First-principles data

1. AuO$_2$ (No. 69): r2SCAN+rVV10 volume 15.6 Å³/atom
2. Ca$_2$InSb (No. 38): DFT-PBEsol volume 29.3 Å³/atom
3. Ti$_2$VMoN$_2$ (No. 44): PET-OMat-S (machine-learned potential) volume 12.1 Å³/atom
4. SrHgBr$_3$ (No. 161): DFT-PBEsol volume 34.3 Å³/atom
5. Ag$_5$CuSn$_2$ (No. 25): DFT (r2SCAN) volume 18.1 Å³/atom
6. tetragonal HfO$_2$: DFT-PBE volume 11.2 Å³/atom [experiment: HfO2 (P21/c): volume = 11.53 Å³/atom (diffraction)]
7. CdMnSeTe (No. 160): DFT-PBEsol (remark: not the ground state) volume 29.0 Å³/atom
8. SiO$_2$ (No. 1): PET-MAD-S 1.6 (machine-learned potential) volume 17.0 Å³/atom [experiment: volume = 14.74 Å³/atom (diffraction)]
9. Ga5BAs6 (Pmm2): PET-OMAD-S (machine-learned potential) volume 21.0 Å³/atom
10. calcite-type GaBO$_3$, (0001) in-plane biaxial strain of -1.2%: DFT-PBEsol volume 8.5 Å³/atom [experiment: unstrained GaBO3 (R-3c): volume = 8.53 Å³/atom (100 K, diffraction)]
11. CdZnSe2 (P-4m2): PET-OMat-S (machine-learned potential) volume 26.6 Å³/atom
12. La$_2$Au$_2$GeIn (No. 156): DFT-PBE volume 25.5 Å³/atom
13. CoSi2 (P-3m1): DFT-PBEsol volume 11.9 Å³/atom [experiment: CoSi2 (Fm-3m): volume = 12.87 Å³/atom (diffraction)]
14. Ti4CN3 (C2/m), +2.4% biaxial strain in the (001) plane: DFT-PBEsol volume 9.8 Å³/atom
15. HfSnO$_4$ (No. 166): DFT-PBE volume 11.2 Å³/atom
16. CuCdSn$_2$O$_6$ (No. 146), at a pressure of 10 GPa: DFT-PBEsol volume 11.4 Å³/atom